Computed values

DFT-PBE gives a (010) slab of rubidium potassium chloride RbK5Cl6 [C2/m] (20.0 Å film) an E_vac − E_VBM of 5.8 eV.

hybrid DFT (HSE06) predicts that a (001) slab of NaCl-type tin monoselenide (8.9 Å film) (remark: doubtful: the step to a band edge, which was taken from another method's bands, may not hold here) has an E_vac − E_VBM of 4.2 eV. As measured, SnSe (orthorhombic (GeS-type, Pnma)) has an ionisation energy of 4.92 eV ((100) face, XPS secondary cut-off).

HSE06@PBE predicts that a (100) slab of Cl4 H2 Mg3 [I4/mmm] (3.6 Å film) has an E_vac − E_VBM of 8.4 eV.

DFT (LDA) gives a sheet of Mo2Se2STe an E_vac − E_VBM of 5.5 eV.

MS2 gives a (001) slab of rock-salt rubidium chloride [Fm-3m] (10.0 Å film) an E_vac − E_VBM of 6.2 eV.

DFT-PBE predicts that a (11-20) slab of magnesium zinc telluride MgZnTe2 [R3m] (4.4 Å film) has an E_vac − E_VBM of 5.6 eV.

DFT (r2SCAN) gives a (11-20) slab of Br1 Cd2 Cl1 H2 O2 [P3m1] (3.7 Å film) an E_vac − E_VBM of 7.7 eV.

DFT (r2SCAN) predicts that a (010) slab of Al2 B2 N3 P1 [Cm] (5.4 Å film) has an E_vac − E_VBM of 5.1 eV.

DFT-PBEsol predicts that a neutral V(Zr) center in a sheet of zirconium(IV) sulfide (ZrS2) (36-atom cell) has an E_vac − E_VBM of 6.3 eV.

DFT (LDA) gives a (010) slab of Cd2 Hg1 S1 Te2 [Imm2] (6.7 Å film) an E_vac − E_VBM of 5.3 eV.

r2SCAN+rVV10 predicts that a 2D sheet of Bi1 Sb2 Sc1 Se3 Te3 [Pm] (2 layers) (remark: doubtful) has an E_vac − E_VBM of 5.7 eV.

DFT-PBEsol gives the (010) surface of TiSiN2O [Cc] (5.8 Å film) an E_vac − E_VBM of 5.3 eV.

DFT-PBE predicts that a Pb(Bi) center in a sheet of bismuth oxide bromide (BiOBr) (1 in 8) (remark: doubtful) has an E_vac − E_VBM of 7.1 eV.

PBEsol+D3(BJ) gives a sheet of InGaSe2 [R3m] (4 layers) (remark: doubtful) an E_vac − E_VBM of 5.6 eV.

r2SCAN+D3(BJ) predicts that a (10-10) slab of wurtzite aluminium phosphide [P6_3mc] (10.0 Å film) has an E_vac − E_VBM of 5.9 eV.

HSE06@PBE gives a 2D sheet of tungsten disulphide (WS2) [P6_3/mmc] (2 layers) an E_vac − E_VBM of 5.5 eV. As measured, WS2 (R3m) has an ionisation energy of 5.74 eV (film, 1 layer).

DFT-PBE gives a (11-20) slab of indium aluminum phosphide InAlP2 [P3m1] (8.0 Å film) an E_vac − E_VBM of 5.6 eV.

DFT-PBE gives a (001) slab of La2 O6 S1 [C2/c] (4.0 Å film) an E_vac − E_VBM of 5.4 eV.

DFT-PBE predicts that the (11-20) surface of PbSnSe2 [R-3m] (8.7 Å film) has an E_vac − E_VBM of 4.6 eV.

DFT (LDA) gives a sheet of Mo2S3Se [Pm] (2 layers) (remark: doubtful) an E_vac − E_VBM of 4.9 eV.

DFT (LDA) predicts that the (100) surface of ZrO2 [C2/m] (19.0 Å film) has an E_vac − E_VBM of 7.2 eV.

DFT (r2SCAN) gives the (11-20) surface of Pb3C2Ge [P3m1] (4.0 Å film) an E_vac − E_VBM of 4.8 eV.

PW91 predicts that the (100) surface of RbAuS [Cmcm] (16.5 Å film) has an E_vac − E_VBM of 4.2 eV.

hybrid DFT (HSE06) predicts that a 2D sheet of Bi1 Sb1 Te3 has an E_vac − E_VBM of 5.4 eV.